r2SCAN meta-GGA gives an I-for-Se substitution (ISe) (site 3 of 3) in La<sub>6</sub>GeSe<sub>5</sub> (C2/m, #12) (substituted fraction x = 1/15) a lattice parameter along the a axis of 7.540 angstrom, a b of 13.09 angstrom, a c-axis length of 7.568 angstrom, an average nearest-neighbor distance at the 6-coordinate dopant site of 3.254 angstrom and a ΔV<sub>atom</sub>/V<sub>atom</sub> of 1.105 %.

HSE06 hybrid DFT gives a Cu-for-Pd substitution (CuPd) in Mg<sub>2</sub>YPd (Cmcm, #63) (substituted fraction x = 1/6) a mean density of states in a window of roughly ±0.4 eV centred on E<sub>F</sub> of 0.459 states/eV per atom.

r2SCAN+D3(BJ)-ATM gives a (100)-oriented BaIn<sub>2</sub>Te<sub>4</sub> surface (I422, #97) (thickness t = 4.2 Å) an electron affinity (EA) of 3.59 eV.

GGA-PBEsol predicts that a (110)-oriented LaYInGa surface (F-43m, #216) (thickness t = 7.9 Å) has a surface energy of 1.03 J/m2.

r2SCAN meta-GGA gives MnBiS<sub>2</sub>Cl (Pnma, #62) (remark: not the ground state) a lattice parameter along the a axis of 9.461 angstrom, a b of 3.887 angstrom and a c-axis length of 12.37 angstrom. As measured, MnBiS2Cl (Pnma) has a = 9.502, b = 3.88, c = 12.305 Å (diffraction, on the paper's own axes).

PBEsol+DMFT gives a (010)-oriented Ni<sub>5</sub>Ge surface (Cmmm, #65) (thickness t = 10.4 Å) a maximum dynamically screened moment of a d shell in the paramagnetic state of 0.324 Bohr magnetons, a largest instantaneous d-electron local moment of 1.015 Bohr magnetons and a ratio of the quasiparticle effective mass to the band mass of 1.996.

PBEsol+DMFT gives a H-for-O substitution (H<sub>O</sub>) (2-fold site) in Sr<sub>3</sub>V<sub>2</sub>O<sub>8</sub> (R-3m, #166) (substituted fraction x = 1/16) a maximum dynamically screened moment of a d shell in the paramagnetic state of 0.967 Bohr magnetons and a largest instantaneous d-electron local moment of 1.639 Bohr magnetons.

GGA-PBEsol predicts that a (101)-oriented HfTaAg surface (P4/nmm, #129) (thickness t = 12.8 Å) has an E<sub>vac</sub> − E<sub>F</sub> of 4.12 eV.

HSE06 hybrid DFT gives Ru<sub>3</sub>Sn<sub>7</sub> (Im-3m, #229) a calculated occupied-unoccupied gap of 0.000 eV.

SG4 predicts that a W-for-vanadium substitution (W<sub>V</sub>) in VPt<sub>4</sub> (C2/m, #12) (substituted fraction x = 1/6) (remark: doubtful: it includes the strain energy of another functional's geometry) has a substitution energy of 0.49 eV.

rVV10 gives ScHfTe<sub>4</sub> (P2/m, #10) a mean density of states in a window of roughly ±0.4 eV centred on E<sub>F</sub> of 0.422 states/eV per atom.

TM predicts that a (11-20)-oriented AlB2-type BaGa<sub>2</sub> surface (P6/mmm, #191) (thickness t = 17.5 Å) has an E<sub>vac</sub> − E<sub>F</sub> of 3.05 eV.